Simulation summary

With PBEsol, we obtain for a two-dimensional structure of CdI2 an electron effective mass m* of 0.45 m_0.

With HSE06, we obtain for tetragonal UMn2Ge2 (space group No. 139) a net magnetic moment μ of 2.2 Bohr magnetons per atom. Experiment gives UMn2Ge2 (I4/mmm) a net moment of 1.2 μB/atom (roughly, at a low temperature, by pulsed-field magnetisation, on a single crystal).